Computed values

crystal & space group & case & theory & remark & result & experiment \\
\hline
TiWAl10 intermetallic & #149 & - & GGA-PBEsol & doubtful & E_form -0.17 eV atom⁻¹ & - \\
Mn6ZnGaC2 (manganese zinc gallium carbide) & #123 & - & WC & - & magnetic moment 0.94 μB/atom & - \\
RuPt intermetallic & #123 & biaxial ε∥ = -0.8%, (001) plane & PET-OMAD-S (machine-learned potential) & - & volume per atom 14.0 A^3/atom & - \\
Mg4HfN4 (magnesium hafnium nitride) & #215 & - & PET-OMAD-S (machine-learned potential) & - & longitudinal acoustic velocity (polycrystalline average) 6.961 km/s; transverse acoustic velocity vT in polycrystalline form 3.887 km/s; elastic Debye temperature θD 547.9 K & - \\
InGa5N6 (indium gallium nitride) & #156 & - & HSE & - & computed lowest direct bandgap 2.136 eV & - \\
ordered Cd0.5Zn0.5O & #115 & - & HSE & - & computed bandgap 1.41 eV & - \\
Cd2HgSTe2 & #44 & [001] axis strained uniaxially by +1.6% & HSE & - & computed lowest direct bandgap 0.611 eV & - \\
InB2N2P & #8 & - & rVV10 & - & theoretical density 3.656 g cm⁻³; avg. NN distance rNN 1.650 Å; cell length a 5.487 Å; unit-cell parameter b 7.154 Å; unit-cell parameter c 5.110 Å; β (conventional cell) 117.8 ° & - \\
ordered Ge0.75Si0.25 & #156 & - & HSE & - & computed bandgap 0.62 eV & - \\
Ga5Sb4Bi & #119 & - & GGA-PBE & - & lowest Γ-point phonon frequency excluding acoustic modes (imaginary reported as negative) 34.65 1/cm & - \\
ordered Ni2Ge0.5Si0.5 & #12 & pressurized to 6 GPa & GGA-PBEsol & - & volume per atom 12.2 A^3/atom & - \\
CsCl-type KI & - & - & PW91 & - & E_form -1.57 eV atom⁻¹ & KI (NaCl type, Fm-3m): formation enthalpy = -327.6 kJ/mol, or -1.698 eV/atom (298 K) \\
rock-salt MgTe & - & - & GGA-PBEsol & - & Poisson's ratio (Voigt–Reuss–Hill average) 0.229; longitudinal acoustic velocity (polycrystalline average) 4.391 km/s; transverse acoustic velocity vT in polycrystalline form 2.603 km/s; elastic Debye temperature θD 290.7 K & - \\
ordered PbSe0.5Te0.5 & #156 & - & HSE06@PBE & - & computed lowest direct bandgap 1.482 eV & PbSe0.5Te0.5 (alloy, Fm-3m): band gap = 0.3 eV (300 K, optical gap) \\
ordered In0.5Ga0.5S & #160 & - & PBE+D3(BJ) & - & C13 11.72 GPa; C33 37.20 GPa; C44 11.79 GPa; Poisson's ratio (Voigt–Reuss–Hill average) 0.241 & - \\
GaB5N5Sb & #156 & - & r2SCAN+rVV10 & - & volume per atom 10.1 A^3/atom & - \\
Y2OTe2 & P-6m2 & -2% uniaxial strain along [0001] & HSE & - & computed lowest direct bandgap 1.937 eV & - \\
Sr2RuO2S2 & #139 & biaxial ε∥ = +0.75%, (110) plane & WC & - & mean density of states in a window of roughly ±0.2 eV centred on EF 0.503 states/eV per atom; spin polarisation of the electronic states near the Fermi level -37.44 %; largest atomic spin magnetic moment 1.206 Bohr magnetons & - \\
Au3Ga3Bi2 intermetallic & #25 & cell parameters taken from Au3Ga3Sb2 & GGA-PBE & - & avg. NN distance rNN 2.633 Å; mean distance between the Bi site and its first-shell neighbors 3.022 Å & - \\
Cs2AgCrCl6 & P-3m1 & - & GGA-PBE & - & E_form -1.42 eV atom⁻¹ & - \\
ordered Al0.5In0.5Sb & #115 & [001] axis strained uniaxially by +0.75% & PET-OMAD-S (machine-learned potential) & - & lowest Γ-point phonon frequency excluding acoustic modes (imaginary reported as negative) 52.27 1/cm & - \\
Li2YInO4 (lithium yttrium indium oxide) & #119 & - & GW (G0W0 from PBE) & - & computed lowest direct bandgap 4.599 eV & - \\
rutile SnO2 & - & [001] axis strained uniaxially by -1.5% & revPBE & - & lowest Γ-point phonon frequency excluding acoustic modes (imaginary reported as negative) 51.32 1/cm & - \\
Sn3SSe2 & #164 & cell parameters taken from Pb3SSe2 & GGA-PBEsol & doubtful & G_VRH 28.24 GPa; Hill-averaged Young's modulus 68.86 GPa; C11 76.36 GPa; C12 19.31 GPa; C13 27.42 GPa; C33 66.93 GPa & - \\
Ir3Pt intermetallic & #221 & cell parameters taken from Ni3Pt & MACE-MPA-0 (machine-learned potential) & - & G_VRH 378.6 GPa; Hill-averaged Young's modulus 996.3 GPa; C11 1306 GPa; C12 699.9 GPa; C44 439.1 GPa; Poisson's ratio (Voigt–Reuss–Hill average) 0.316 & - \\
SnSSe & #186 & biaxial ε∥ = +0.8%, (0001) plane & PBE+D3(BJ) & doubtful & static k value 18.8 & - \\
Cd3SnS4 (cadmium tin sulfide) & #65 & - & r²SCAN & - & computed bandgap 0.00 eV & - \\
TaTiGe2 & Immm & - & SCAN & - & mean density of states in a window of roughly ±0.4 eV centred on EF 0.437 states/eV per atom & - \\
In2GaAl3N6 (indium gallium aluminum nitride) & #156 & pressurized to 5 GPa & PBEsol+D3(BJ) & - & hole effective mass (harmonic mean over directions) 0.649 m_e & - \\
MgHgSe2 & R3m & -1% biaxial strain in the (10-10) plane & HSE06@PBE & - & computed bandgap 1.12 eV & - \\
Al3As2Sb & #21 & - & revTPSS & doubtful: it includes the strain energy of another functional's geometry & E_form -0.30 eV atom⁻¹ & - \\
OsAl2 & Immm & - & r²SCAN & - & volume per atom 15.4 A^3/atom & - \\